When BIn$_3$Sb$_2$As$_2$ (space group #38) is calculated with PBEsol, the enthalpy of formation is 0.16 eV/atom. We ran LDA on a (010) slab of Cd$_2$Hg$_3$ZnTe$_6$ (space group #8) (6.7 Å film) and found that its average nearest-neighbor distance is 2.689 Å, its film thickness t from the outermost nuclear positions is 4.940 Å and its shortest interatomic distance d$_{min}$ is 2.595 Å. When a (110) slab of MnZn (space group #221) (8.5 Å film) is calculated with WC (remark: not the ground state), the D(E) averaged from about 0.2 eV below to about 0.2 eV above E$_F$ is 0.915 states/eV per atom, the electron spin polarization in an energy window around E$_F$ is -60.72 % and the maximum spin magnetic moment on a single atom is 3.393 Bohr magnetons. When a neutral H$_{\mathrm{i}}$ center in WNb$_2$ (space group #164) (under +1% of biaxial strain in the (0001) plane ({111} on the underlying cubic axes), 27-atom cell, W-rich) is calculated with r2SCAN (remark: doubtful: it includes the strain energy of another functional's geometry), the formation enthalpy is -0.27 eV. When a (10$\bar{1}$0) slab of MoAl$_5$ (space group #182) (8.5 Å film) is calculated with r2SCAN, the calculated energy gap is 0.00 eV. We ran HSE06@PBE on a (100) slab of Te$_8$Se (space group #5) (14.8 Å film) and found that its electron affinity (EA) is 3.99 eV. We ran PBE+rVV10L on NaSn2As2 (space group C2/m) (remark: doubtful) and found that its D(E) averaged from about 0.4 eV below to about 0.4 eV above E$_F$ is 0.306 states/eV per atom. We ran PBE+D4 on a two-dimensional structure of Bi$_2$Sb$_2$Se$_3$Te$_3$ (space group #6) (1 layer) (remark: doubtful) and found that its electron affinity (EA) is 4.49 eV. When a (110) slab of In$_2$NP (space group #26) (6.6 Å film) is calculated with r2SCAN+D4 (remark: doubtful: it includes the strain energy of another functional's geometry), the E$_{surf}$ is 0.82 J/m2. We ran PBEsol on a C$_{\mathrm{B}}$ center (site 3 of 3) in hP12-WB$_2$ (1 in 32) and found that its D(E) averaged from about 0.4 eV below to about 0.4 eV above E$_F$ is 0.282 states/eV per atom. When a (0001) slab of Nb$_3$Te$_4$ (space group #176) (7.3 Å film) is calculated with PBE, the workfunction is 4.41 eV. We ran PBEsol on a (11$\bar{2}$0) slab of Ga$_4$PAs$_3$ (space group #160) (6.0 Å film) and found that its calculated energy gap is 0.36 eV. Measurements on Ga4PAs3 (alloy, F-43m) find a band gap of 1.72 eV (film, photoluminescence). When SnSiGe$_2$ (space group #122) is calculated with PBEsol, the lattice constant a is 5.831 Å, the cell length c is 11.57 Å, the theoretical density is 4.929 g cm⁻³, the average nearest-neighbor distance is 2.468 Å and the shortest distance between non-H atoms is 2.413 Å. When Fe2TeSO8F2 (space group C2) is calculated with PBEsol (remark: not the ground state; doubtful), the hole effective mass (harmonic mean over directions) is 1.224 m₀. We ran rigid-ion Morse (force field) on SiO2 (space group P1) and found that its volume per atom is 17.9 A^3/atom. Experimentally, it has a volume of 14.74 Å³/atom (diffraction). We ran AM05 on NbW$_6$ (space group #69) and found that its volume per atom is 15.7 A^3/atom. We ran PET-OMat-S (machine-learned potential) on a (11$\bar{2}$0) slab of RuNiAl$_6$ (space group #187) (10.4 Å film) and found that its E$_{surf}$ is 1.22 J/m2. We ran PBE on a (100) slab of CeNi$_2$SiGe (space group #107) (8.2 Å film) and found that its average nearest-neighbor distance is 2.411 Å, its film thickness t from the outermost nuclear positions is 6.552 Å and its shortest interatomic distance d$_{min}$ is 2.257 Å. We ran revPBE on cubic SrSnO3 (space group Pm-3m) and found that its volume per atom is 14.4 A^3/atom. In experiments on SrSnO3 (Pnma), the volume is 13.07 Å³/atom (diffraction). We ran PET-MAD-S 1.6 (machine-learned potential) on a neutral v$_{\mathrm{N}}$ center (next to 6 W) in W$_3$MoN$_4$ (space group #8) (24-atom cell, from the pure elements) and found that its formation enthalpy is 0.59 eV. We ran r2SCAN on a P$_{\mathrm{Sn}}$ center in SnGe$_5$Si$_2$ (space group #156) (1 in 4) and found that its substitutional energy is 0.14 eV. When a neutral v$_{\mathrm{Ge}}$ center (site 1 of 2) in Ge$_3$SiO$_8$ (space group #12) (48-atom cell, from the pure elements) is calculated with PBE+rVV10L (remark: doubtful: it includes the strain energy of another functional's geometry), the formation enthalpy is 10.92 eV. We ran PBEsol on a (001) slab of NiFe (space group #12) (4.3 Å film) and found that its workfunction is 4.27 eV. When a (10$\bar{1}$0) slab of SnGe$_3$ (space group #164) (7.2 Å film, hydrogen-capped) is calculated with LDA, the calculated minimum direct band gap is 0.651 eV.